1. orthorhombic V2IrPd5 (#38): r²SCAN average partial charge on vanadium by Bader partitioning 1.31 e, average partial charge on iridium by Bader partitioning -0.71 e, average partial charge on palladium by Bader partitioning -0.38 e
2. rhombohedral Tl2HgThBr6 (#146): r2SCAN+rVV10 E_hull 109 meV/atom, cohesive energy per atom 3.35 eV atom⁻¹, ρ_calc 5.35 g/cc, ΔEf with SOC -1.239 eV atom⁻¹
3. monoclinic Ba2CaLaS4 (#10): r2SCAN+rVV10 average atomic basin volume of barium from Bader analysis 27.2 Å3, average atomic basin volume of calcium from Bader analysis 14.1 Å3, average atomic basin volume of lanthanum from Bader analysis 22.2 Å3, average atomic basin volume of sulfur from Bader analysis 33.0 Å3
4. monoclinic Na2OsO5(O2) (#4): r²SCAN mh* (∥ c) 7.1 m0
5. tetragonal CrPt6Ag (#123): r²SCAN magnetic moment per atom 0.00 μB per atom
6. Ti2V3Co (R-3m): r²SCAN ε″ (interband, 3 eV) 20, ε″ (interband, 5 eV) 8.9
7. tetragonal KLiZnSe2 (#119): r²SCAN calculated electronic band gap 2.43 eV
8. monoclinic Pd6P (#14): r²SCAN ε″ (interband, 0.5 eV) 89, ε″ (interband, 0.75 eV) 55, ε″ (interband, 1 eV) 43, ε″ (interband, 1.25 eV) 34, ε″ (interband, 1.5 eV) 27, ε″ (interband, 2 eV) 18
9. tetragonal Zr2TiPt9 (#123): r²SCAN volume per atom 15.9 Å³ per atom
10. orthorhombic BaSrCdBiSb (#36): r2SCAN+rVV10 volume per atom 36.7 Å³ per atom
11. CaAu5Ga2 (Immm): r²SCAN average atomic basin volume of calcium from Bader analysis 14.5 Å3, average atomic basin volume of gold from Bader analysis 23.0 Å3, average atomic basin volume of gallium from Bader analysis 14.2 Å3
12. tetragonal Hf5Ru4Ag (#123): r²SCAN reflectance dip wavelength 440 nm, minimum reflectance of the dip 43 %
13. tetragonal Ti5Co4Pt (#123): r²SCAN magnetic moment per atom 0.00 μB per atom
14. tetragonal BaY4Zn5 (#123): r²SCAN occupation n_5p per Ba atom 6.0, Ba 5p-band center vs. EF (occupied states) -14.12 eV, occupation n_4d per Y atom 2.5, Y 4d-band center vs. EF (occupied states) -1.70 eV, occupation n_3d per Zn atom 9.9, Zn 3d-band center vs. EF (occupied states) -7.19 eV
15. orthorhombic Gd2NF3 (#72): r²SCAN occupation n_2p per F atom 5.6, occupied F 2p band center relative to the valence band maximum -5.16 eV
16. hexagonal Sc5Au3 (#193): r²SCAN free-carrier plasma energy without interband screening 1.73 eV, minimum unscreened ħω_p over polarizations 1.64 eV, position of the lowest plasmon resonance 11.30 eV, −ε′/ε″ (633 nm) 0.10, solar absorptivity of the opaque material 44 %, daylight transmission at 10 nm thickness 32 %
17. Mg3Ag2Al4 (C2/m): r²SCAN electric field gradient Vzz at Ag 2.64 ×10²¹ V/m², quadrupole asymmetry parameter for silver 0.71
18. NiAu2InO6 (C2/c): r2SCAN+U hole eff. mass (b direction) 0.83 m0, effective mass of holes at 10° to the a-axis 9.5 m0, mh* (10° from c*) 26 m0
19. hexagonal Y3AuIn3Ge2 (#189): r²SCAN (remark: metallic, and in good metals electrons carry most of the heat) Pugh's ductility index (B/G) 2.91, longitudinal acoustic velocity 3.86 km/s, transverse elastic wave velocity vt 1.87 km/s, average elastic wave velocity vm 2.10 km/s, θD 221 K, amorphous limit of the lattice thermal conductivity 0.53 W/mK
20. hexagonal Sc2Ni3Ru (#194): r²SCAN Ni NQCC (absolute value) 7.45 MHz, position of the highest-frequency peak in the nickel NQR spectrum 3.73 MHz, electric field gradient Vzz at Ru -2.23 ×10²¹ V/m², quadrupole asymmetry parameter for ruthenium 0.00, Ru NQCC (absolute value) 24.8 MHz, position of the highest-frequency peak in the ruthenium NQR spectrum 7.43 MHz
21. triclinic SrCaCu(PO4)2 (#2): r²SCAN magnetic moment per atom 0.00 μB per atom
22. monoclinic La4Ru2Ag5 (#10): r²SCAN Fermi-level density of states 0.52 per eV per atom
23. monoclinic C4H4CdCl2N6 (#15): r2SCAN+rVV10 bulk modulus B 18 GPa
24. monoclinic K2NaCeCl6 (#14): r2SCAN+U m*_DOS (electrons) 32 m0, effective DOS Nc (T = 300 K) 4.5e+21 cm⁻³, splitting between the lowest CB and the next like-spin CB 0.00 eV, separation between Ec↑ and Ec↓ 0.84 eV, m*_DOS,h 25 m0, valence-band effective DOS at room temperature 3.2e+21 cm⁻³
25. Zr6Co23 (Fm-3m): r²SCAN volume per atom 13.1 Å³ per atom [measured: volume 13.17 Å³/atom (diffraction)]
26. monoclinic C12H8N4Nd2O14 (#15): r2SCAN+rVV10 Pugh's ductility index (B/G) 1.97, longitudinal acoustic velocity 4.24 km/s, transverse elastic wave velocity vt 2.33 km/s, average elastic wave velocity vm 2.60 km/s, θD 343 K, amorphous limit of the lattice thermal conductivity 0.97 W/mK
27. monoclinic MgZr5P6 (#12): r²SCAN Mg–P nearest-neighbor distance 2.62 Å, Zr–P nearest-neighbor distance 2.63 Å
28. FeRh2 (Cmmm): r²SCAN formation enthalpy -0.10 eV atom⁻¹
29. monoclinic LiUI4Br2 (#12): r2SCAN+rVV10 Li–Br nearest-neighbor distance 2.68 Å, U–Br nearest-neighbor distance 2.70 Å, U–I nearest-neighbor distance 2.92 Å
30. umbite (K2ZrSi3O9·H2O): r²SCAN m*_DOS (electrons) 0.61 m0, effective DOS Nc (T = 300 K) 1.2e+19 cm⁻³, splitting between the lowest and second-lowest conduction bands 0.16 eV, mh* 10 m0, m*_DOS,h 9.9 m0, valence-band effective DOS at room temperature 7.8e+20 cm⁻³
31. NaMnInF6 (P42nm): r2SCAN+U mean atomic spin moment of manganese including its induced spin density 5 μB
32. rhombohedral ZrSnO3 (#148): r2SCAN+rVV10 C15 -3.6 GPa